Calculated properties

Compound & Space group & Case & Functional & Remark & Result & lab value \\
\hline
C2Ga2Mo3V & #156 & (11-20) surface plane, 4.5 Å film & LDA & - & computed band gap 0.00 eV & - \\
PRh3Y & #107 & (100) surface plane, 3.9 Å film & vdW-DF-C09 & - & work function 4.02 eV & - \\
Al6CoGe2 & #189 & (10-10) surface plane, 23.0 Å film & HSE & - & density of states within about 0.2 eV of the Fermi level 0.205 states/eV per atom & - \\
Al2FeLa3O9 & #164 & neutral La monovacancy (site 1 of 2), 45-atom cell, from the pure elements & HSE & doubtful: it includes the strain energy of another functional's geometry & formation energy 12.06 eV & - \\
AgBr5ClCsRu & #1 & - & HSE & doubtful: the cells may be in different spin or electronic states, so their differences needn't come from the stated change & computed band gap 0.93 eV & - \\
MoTi2 & #139 & (001) surface plane, 14.1 Å film & HSE & - & work function 3.42 eV & - \\
NiTi4Zn & #123 & (110) surface plane, 6.3 Å film & r²SCAN & - & work function 3.99 eV & - \\
V4InC2Sb & P-6m2 & Ta substituting for V (site 2 of 2), 1 in 16 & r²SCAN+SOC & doubtful: it includes the strain energy of another functional's geometry & substitution energy -0.02 eV & - \\
ScAlO3 & P21/m & - & HSE & - & volume 11.8 Å³ per atom & ScAlO3 (Pnma): volume 9.30 Å³/atom (293 K, diffraction) \\
BCoNSc & #129 & - & PBEsol+DMFT & - & computed band gap 0.00 eV & - \\
CoMgRuV & #216 & neutral Ru monovacancy, 32-atom cell, from the pure elements & HSE & doubtful: it includes the strain energy of another functional's geometry & formation energy 3.00 eV & - \\
Bi2GeTe4 & #166 & Ta substituting for Ge, 1 in 4 & rVV10 & doubtful: the moment doesn't fit the electron count, so bands are partly filled on this k-mesh & net spin moment of the cell 2.708 μB; largest spin moment on one atom 1.357 μB & - \\
KSbZn & #187 & (11-20) surface plane, 4.5 Å film & HSEsol & - & computed smallest direct gap 1.467 eV & - \\
PdW15 & #166 & close pair & GFN1-xTB (tight binding) & doubtful: it includes the strain energy of another functional's geometry & interaction energy of the pair (negative for attraction) -0.101 eV & - \\
V9W4 & R-3m & neutral W vacancy (15-fold site), 52-atom cell, V-rich & r²SCAN+SOC & doubtful: it includes the strain energy of another functional's geometry & formation energy 5.02 eV & - \\
Co2CuVZr2 & #12 & - & r²SCAN & - & bulk modulus 171 GPa & - \\
Ta6V7 & #166 & - & GGA-PBEsol & - & volume 15.3 Å³ per atom & - \\
Sc5Se4Sn & #87 & - & OFR2 & - & density of states within about 0.4 eV of the Fermi level 0.540 states/eV per atom & - \\
RhRuZr2 & #38 & - & rVV10 & doubtful: it includes the strain energy of another functional's geometry & energy of mixing from ZrRh and ZrRu in the Cmcm structure -18.61 meV/atom & - \\
Sc5P4O & I4 & - & SOGGA & doubtful: it includes the strain energy of another functional's geometry & formation energy -1.75 eV per atom & - \\
AgS4Zr2 & #141 & neutral Zr monovacancy, 28-atom cell & rMGGAC & - & density of states within about 0.4 eV of the Fermi level 0.014 states/eV per atom & - \\
HfTiPt2Se8 & C2 & - & PET-OMAD-S+D3(BJ) (machine-learned potential) & without LO-TO splitting & highest zone-center phonon frequency 314 cm⁻¹ & - \\
AlInPSb & #156 & - & PET-OMAD-S (machine-learned potential) & - & shear modulus (Hill average) 23.86 GPa; Young's modulus (Hill average) 62.75 GPa; elastic constant C11 85.00 GPa; elastic constant C12 43.21 GPa; elastic constant C13 35.27 GPa; elastic constant C33 112.7 GPa & - \\
Ba3NbFe2O9 & P-3m1 & neutral Ba vacancy (site 1 of 2), 30-atom cell, from the pure elements & GGA-PBEsol & - & formation energy 7.39 eV & - \\